DFT results

LiLuMg12Se13S (space group P3m1), gap: G0W0, wavelength: 589, thickness: 500 by r²SCAN with independent particles and G0W0's gap, at long wavelengths -> long-wavelength refractive index (IPA) 2.29, long-wavelength birefringence in the independent-particle approximation 0.001
Sc4Ti3O12(112) surface (space group P-1, #2) by r2SCAN -> γ_surf 0.9 J/m^2
Tl6Ti2O6S (space group C2/m, #12) by r2SCAN -> density 6.91 g/cm³, ΔE vs. competing phases 15 meV/atom, E_coh per atom 4.52 eV per atom
manganese metavanadate (space group P42/mnm, #136) by r²SCANh -> maximum local moment m_max 2.66 μB, magnetization 0.68 T, energy change from FM to the most stable non-FM ordering 8 meV per magnetic atom
Sc3HfN4 (space group Pm-3m) by r2SCAN -> lowest principal value of ρ_e-ph at 300 K from the r2SCAN functional 11.18 micro-ohm cm, ρ_max/ρ_min over crystal directions in r2SCAN 1.00, ρ_ph(77 K) from Ziman's formula with r2SCAN 0.60 micro-ohm cm, phonon-limited temperature coefficient of resistivity α (r2SCAN, 300 K) 0.515 % per K, r2SCAN Drude scattering time τ at 300 K 16.9 fs, plasma energy ħω_p (r2SCAN) 5.08 eV
LaAgO2 (space group P63/mmc, #194) by HSE06 -> computed E_g 4.2 eV
thallium arsenic selenide (space group R3m, #160), temperature: 300 by Boltzmann equation in r²SCAN+rVV10 -> mode-averaged phonon linewidth normalized by frequency at 300 K in r2SCAN with van der Waals corrections 13.8 %
Hf2CoCuSn2 (space group I-42d, #122) by r2SCAN -> computed E_g 0.4 eV
Mo8BS16Cl3 (space group R32, #155) by HSE06 -> computed E_g 1.7 eV
V3MoO6 (space group R3, #146) by derived from displacements and Berry phases for the dielectric response (r²SCAN+U) -> mean polar phonon frequency 366 cm⁻¹
bismuth telluroiodide(311) surface (space group F-43m, #216) by r²SCAN+rVV10 -> γ_surf 0.3 J/m^2
CsRbAgTaTe4 (space group P-1, #2) by r²SCAN+rVV10 -> shear modulus G 8 GPa, Young's modulus 20 GPa
Na4Ga3Ge3O12Cl sodalite by r2SCAN -> compression modulus 56 GPa
InSb3O6(211) surface (space group Ia-3, #206) by r²SCAN+rVV10 (remark: perhaps lowered by a distortion) -> γ_surf 0.0 J/m^2
PtSe(102) surface (space group P42/mmc, #131) by r2SCAN (remark: may be polar) -> γ_surf 0.8 J/m^2
PbLaSn2SiP3S12 (space group P1, #1) by r2SCAN -> net magnetic moment μ 0.0 μB/atom
K2NiF4-type rubidium tetrachlorocadmate by r²SCAN+rVV10 -> density 3.27 g/cm³, ΔE vs. competing phases 15 meV/atom, E_coh per atom 3.11 eV per atom
TaAlSi (space group Cmcm, #63) by PBEsol -> compression modulus 165 GPa
Sc5PS4 (space group I4/m, #87) by r2SCAN -> ΔH_f -2.1 eV per atom
Zr3GeN2 (space group P63/mmc, #194) by r2SCAN -> shear modulus G 102 GPa, Young's modulus 260 GPa
Ti2TaRe3 (space group Cmmm, #65) by r2SCAN -> shear modulus G 112 GPa, Young's modulus 294 GPa
Sr2Ir (space group Fm-3m), (111) surface by r2SCAN -> work function Φ 2.4 eV
SrFe2O4 (space group P21/c, #14) by r2SCAN -> density 4.45 g/cm³, ΔE vs. competing phases 21 meV/atom, E_coh per atom 5.36 eV per atom
BeAl2S4 (space group Fd-3m, #227) by G0W0 from r²SCAN, with spin-orbit coupling where it matters, at 300 K -> G0W0 hole density-of-states effective mass 4.71 m₀
beryllium oxide (space group P42/mnm, #136) by r2SCAN -> κ_ph,a (300 K, r2SCAN BTE) 159.85 W/m-K, κ_ph(300 K) parallel to b from the Peierls–Boltzmann equation at the r²SCAN level 159.85 W/m-K, r2SCAN BTE lattice thermal conductivity along c at 300 K 300.39 W/m-K, phonon mean free path at 50% cumulative lattice thermal conductivity at 300 K (BTE, r2SCAN) 106.2 nm, isotropic average of the lattice thermal conductivity tensor at 300 K without isotopic disorder (phonon Boltzmann equation, r2SCAN meta-GGA) 208.38 W/m-K, four-phonon contribution to the total scattering rate of heat-carrying phonons at 300 K (BTE, r2SCAN) 4.2 %; vs experiment: BeO (P63mc): thermal conductivity = 220 W/(m K); BeO (bromellite, P63mc): thermal conductivity = 370 W/(m K) (in the basal plane)
K2TlCo8Te8 (space group P4/mmm) by r2SCAN -> density 5.95 g/cm³, ΔE vs. competing phases 110 meV/atom, E_coh per atom 3.35 eV per atom, density of states at the Fermi level 0.31 per eV per atom
Na3As-type lithium phosphide by r²SCAN+rVV10 -> compression modulus 42 GPa; vs experiment: bulk modulus = 30 GPa (hexagonal Na3As-type, powder, 300 K, XRD pressure-volume data)
digallium pentatelluride (space group C2/m, #12), temperature: 300 by r²SCAN+rVV10 -> r2SCAN BTE lattice thermal conductivity along c at 300 K 1.19 W/m-K
InSCl (space group Pbca), (001) surface by r2SCAN -> γ_surf 0.0 J/m^2
calcium oxide (space group P63/mmc, #194) by HSE06 -> atomic volume 16 Å³/atom; vs experiment: CaO (Fm-3m): volume = 13.91 Å³/atom (diffraction)
C15 HfCo2(210) surface (space group Fd-3m, #227) by r2SCAN -> γ_surf 2.6 J/m^2
PtSnSe (space group P213), temperature: 300 by Boltzmann equation in PET-MAD, on a structure that the potential relaxed and DFT didn't -> relative coherence contribution to the lattice thermal conductivity at 300 K (BTE, machine-learned potential) 0.84 %, 4ph share of the total scattering rate of heat-carrying phonons at 300 K (phonon BTE with an ML potential) 3.1 %, Λ at κ_cum/κ_L = 0.5 (MLP-based phonon BTE, 300 K) 111.1 nm, 300 K lattice thermal conductivity (LTC) along a from the Peierls–Boltzmann equation using a machine-learned potential 10.93 W/m-K, lattice thermal conductivity along the b axis at 300 K from the Boltzmann transport equation with a machine-learning potential 10.93 W/m-K, c-axis phonon thermal conductivity κ_ph at T = 300 K (Boltzmann transport equation, MLFF) 10.93 W/m-K